Calculated properties

| Formula | Symmetry | System | Theory | Result | measured |
|---|---|---|---|---|---|
| CaZrPbO5 | P-1 | +2.4% uniaxial strain along [100], other dimensions held | DD-RSH-CAM+SOC | computed smallest direct gap 4.040 eV | - |
| wurtzite InP | P63mc, No. 186 | -1.5% biaxial strain parallel to (10-10) | mBJ | computed smallest direct gap 1.683 eV | InP (P63mc): band gap 1.42 eV (nanostructure, 300 K, photoluminescence) |
| La2AlInO6 | P21/c, No. 14 | - | HSE | computed smallest direct gap 5.963 eV | - |
| BaCaB2O5 | C2, No. 5 | - | HSE | computed smallest direct gap 6.499 eV | - |
| CsAu3Te2 | P-3m1, No. 164 | - | MS2 | computed smallest direct gap 2.609 eV | - |
| LiGeF3 | R3m, No. 160 | - | HSE | computed smallest direct gap 6.242 eV | - |
| Zn4As2IBr | I-4, No. 82 | +1.6% biaxial strain parallel to (100), zero out-of-plane strain | HSE | computed smallest direct gap 2.114 eV | - |
| 3R-MoSe2 | R3m, No. 160 | under uniaxial strain of +0.75% in the [11-20] direction | HSE06+D3(BJ) | computed smallest direct gap 1.880 eV | unstrained MoSe2 (P63/mmc): smallest direct gap 1.55 eV (single crystal, 300 K, A exciton transition energy, exciton binding not added, piezoreflectance) |
| Cu2Al2S3Te | C2, No. 5 | +0.75% biaxial strain parallel to (100) | r²SCAN | computed smallest direct gap 1.578 eV | - |
| YGaSe2 | Pm, No. 6 | same cell size and shape as LaGaSe2 | HSE | computed smallest direct gap 1.287 eV | - |
| BaCaSnO4 | Cmcm, No. 63 | - | HSE | computed smallest direct gap 4.402 eV | - |
| Sc6AlN7 | Immm, No. 71 | -1.6% biaxial strain parallel to (001) | HSE | computed smallest direct gap 1.377 eV; energy relative to the unstrained cell 9.317 meV/atom; mean in-plane stress, positive in tension -8.763 GPa | - |
| Ba3SrTa2O9 | P-3m1, No. 164 | +1% biaxial strain parallel to (0001) | vdW-DF-cx | computed smallest direct gap 3.358 eV | - |
| K3NaS2 | P-4m2, No. 115 | - | HSE | computed smallest direct gap 3.328 eV | - |
| Mg5SeTe4 | I-4m2, No. 119 | - | DFT-LDA | computed smallest direct gap 2.010 eV | - |
| Fr2PbCl4 | I4/mmm, No. 139 | - | r2SCAN+SOC | computed smallest direct gap 2.083 eV | - |
| SnGe2Si5 | P-42m, No. 111 | +2% strain along the [001] axis, no transverse cell relaxation | r2SCAN0 | computed smallest direct gap 1.468 eV | - |
| SnS | Cmc21, No. 36 | pressure: 2 GPa | rev-vdW-DF2 | computed smallest direct gap 0.682 eV | SnS (orthorhombic, Pnma) at ambient pressure: smallest direct gap 1.3 eV (bulk) |
| SnPt2S4Se2 | P3m1, No. 156 | under uniaxial strain of +3% in the [1-100] direction | DD-PBE0 | computed smallest direct gap 1.224 eV | - |
| MgZnSe2 | P3m1, No. 156 | under uniaxial strain of -1% in the [0001] direction | GGA-PBEsol | computed smallest direct gap 1.594 eV | - |
| NbCoSi | F-43m, No. 216 | +4.5% strain along the [111] axis, no transverse cell relaxation | HSE | computed smallest direct gap 1.732 eV | - |
| CaPbSn2Te4 | P2/m, No. 10 | - | rev-vdW-DF2 | computed smallest direct gap 0.701 eV | - |
| Ga4AlAs5 | R3m, No. 160 | - | r2SCAN+rVV10 | computed smallest direct gap 1.111 eV | Al0.2Ga0.8As (alloy, F-43m): band gap 1.7 eV (film, host layers of quantum well solar cell) |
| Zn3S2Se | P3m1, No. 156 | +3% biaxial strain parallel to (0001) | r²SCAN | computed smallest direct gap 2.099 eV | - |
| stannite Cu2ZnGeS4 | I-42m, No. 121 | - | M05-2X | computed smallest direct gap 4.462 eV | band gap 2.25 eV (stannite, 300 K, direct) |
| Ga3P2Sb | Imm2, No. 44 | - | r²SCAN | computed smallest direct gap 1.062 eV | Ga3P2Sb (alloy, F-43m): band gap 1.7 eV (film, spectroscopic ellipsometry) |
| LaHgPO | P4/nmm | - | HSE | computed smallest direct gap 1.009 eV; hole mass (harmonic mean over directions) 0.359 m_e; shear modulus (Hill average) 31.62 GPa; Young's modulus (Hill average) 82.80 GPa; elastic constant C11 164.1 GPa; elastic constant C12 44.61 GPa | - |
| CaCd2Zn2Se5 | R3m, No. 160 | - | r²SCAN | computed smallest direct gap 1.267 eV | - |
| Hg2SnGeP4 | I-4, No. 82 | - | PBE0-1/3 | computed smallest direct gap 1.831 eV | - |
| KAg2VO4 | I-42m | - | r2SCAN0 | computed smallest direct gap 3.812 eV | - |
| scheelite-type CaMoO4 | - | under uniaxial strain of +2% in the [001] direction | HSE | computed smallest direct gap 4.902 eV | unstrained CaMoO4 (tetragonal scheelite, I41/a): band gap 3.79 eV (powder, UV-vis diffuse reflectance) |
| CsYSe2 | R3m, No. 160 | - | DSH | computed smallest direct gap 3.875 eV | - |